Calculated properties

## akimotoite (MgSiO3) [R-3], -1.5% uniaxial strain along [1-100]
HSE06 results
average volume per atom: 8.7 Å3/atom
observed: unstrained MgSiO3 (R-3): volume 8.75 Å³/atom (diffraction)

## monoclinic TlCuO [#11]
r2SCAN results
average volume per atom: 19.2 Å3/atom

## Zr3Rh2Ga4 [P-6], at 16 GPa
r2SCAN results
average volume per atom: 15.7 Å3/atom

## Ti2GaN MAX phase, +1.6% strain applied along the [1-100] axis
HSE06 results
average volume per atom: 12.9 Å3/atom

## double perovskite Ba2MgMoO6
HSE06 results
average volume per atom: 13.2 Å3/atom

## cubic LiNbIrTl [#216]
r2SCAN results
average volume per atom: 16.2 Å3/atom

## rhombohedral C4Cl3CoO4Ge [#146]
CHGNet 0.3.0+D3(BJ) (machine-learned potential) results
average volume per atom: 18.5 Å3/atom

## tetragonal Pb3SnSe2Te2 [#123], -0.75% strain applied along the [110] axis
r2SCAN results
average volume per atom: 31.4 Å3/atom

## monoclinic Ca2Pt2In [#15], biaxially strained by +0.5% in the (100) plane
HSE06 results
average volume per atom: 23.0 Å3/atom

## monoclinic Ge4SeTe3 [#6], 6 GPa
LDA results
average volume per atom: 22.6 Å3/atom

## monoclinic LuAu3As2 [#12]
PBEsol results
average volume per atom: 19.6 Å3/atom

## rhombohedral Ga3Al5Sb7As [#160]
PET-MAD-S 1.6+D3(BJ) (machine-learned potential) results
average volume per atom: 28.0 Å3/atom